First-principles data

- PdAgSn₂ (space group P3̄m1): HSE06 (remark: doubtful: it includes the strain energy of another functional's geometry) formation energy -0.3 eV per atom
- Cu2BiO4 (space group I41/a): vdW-DF-cx (remark: doubtful: it includes the strain energy of another functional's geometry) formation energy -0.9 eV per atom
- ZrSnSe₄ (space group P2₁/m): r2SCAN+D3(BJ) formation energy -1.0 eV per atom
- CsZnCdBO3Cl2 (space group R3): r²SCAN formation energy -2.0 eV per atom
- NiAs-type IrSb: r²SCAN formation energy -0.2 eV per atom
- ullmannite-type IrSbSe (space group P213): SevenNet-l3i5 (machine-learned potential) formation energy -0.5 eV per atom
- FeIn2Se4 (space group I-42m): r2SCAN+rVV10 (remark: doubtful: it includes the strain energy of another functional's geometry) formation energy -0.6 eV per atom
- Ti₂Fe₃As₂ (space group R3m): GGA-PBEsol formation energy -0.6 eV per atom
- Zr₆CoIn₂ (space group P6̄2m): r²SCAN formation energy -0.3 eV per atom
- Zr₃CuP (space group Cmcm): GGA-PBEsol formation energy -0.6 eV per atom
- Co3Pt (space group I4/mmm): r²SCAN (remark: doubtful: it includes the strain energy of another functional's geometry) formation energy -0.1 eV per atom
- SbP5 (space group P21/m): r2SCAN+SOC (remark: doubtful: it includes the strain energy of another functional's geometry) formation energy 0.1 eV per atom
- Y₂Cu₂O₅ (space group C2/m): OFR2 (remark: doubtful: it includes the strain energy of another functional's geometry) formation energy -2.3 eV per atom [experimental value: Y2Cu2O5 (Pna21): formation enthalpy = -2210 kJ/mol (powder, 298.15 K)]
- ScZn₂ (space group P6₃/mmc): optPBE-vdW (remark: doubtful: it includes the strain energy of another functional's geometry) formation energy -0.3 eV per atom
- Co₃IrPt₄Si₄ (space group I4̄2m): GGA-PBEsol formation energy -0.6 eV per atom
- Mg₆MnGa₂ (space group P6̄2m): vdW-DF-cx (remark: not the ground state; doubtful: it includes the strain energy of another functional's geometry) formation energy 0.0 eV per atom